AgPS3 (Immm) by hybrid DFT (HSE06) -> cell volume per atom 27.0 Å^3/atom; vs measured: AgPS3 (C2/m): volume 21.13 Å³/atom (diffraction)
Hg2Mg4S3Se3 (P3m1) by hybrid DFT (HSE06) -> calculated min. direct gap 1.814 eV, direction-averaged hole mass mh (harmonic mean) 0.443 m0
CaTl2As2 (P63/mmc) by optPBE-vdW -> average DOS within approximately ±0.2 eV of the Fermi level 0.141 states/eV per atom
ordered In1.5Al0.5NP (Cm), keeping the In3AlN2As2 lattice by DFT-PBEsol -> average DOS within approximately ±0.2 eV of the Fermi level 0.119 states/eV per atom